cinnabar-type HgO, +0.75% (10-10) biaxial strain | HSE06+D3 | theoretical band gap: 2.71 eV; vs lab value: unstrained HgO (Pnma): band gap 2.19 eV (photoconductivity)
BiAgOSe (P4/nmm, No. 129) | HSE06 | theoretical band gap: 1.08 eV; vs lab value: band gap 0.95 eV (powder, diffuse reflectance)
C13H6Se12 (P-1, No. 2) | HSE06+D3(BJ) | theoretical band gap: 1.15 eV
CdHgSTe (R3m, No. 160), +1% (0001) biaxial strain | PBEsol | theoretical band gap: 0.00 eV
fcc Au | WC | theoretical band gap: 0.00 eV; vs lab value: band gap 0 eV (a metal, no gap)
TaBiBa2O6 (Pmm2, No. 25), under uniaxial strain of -3% in the [010] direction, other dimensions fixed | rSCAN | theoretical band gap: 2.05 eV; vs lab value: TaBiBa2O6 (R-3): band gap 3.2 eV (film, 40 nm, optical absorption)
monoclinic Ga2Se3, +0.5% axial strain in the [010] direction | HSE06 | theoretical band gap: 2.12 eV; vs lab value: unstrained Ga2Se3 (β, Cc): band gap 1.98 eV (300 K, electrical)
Hf3S5Te (P3m1, No. 156), (0001)-plane biaxial strain: +3.6%, cell clamped out of plane | HSEsol | theoretical band gap: 0.30 eV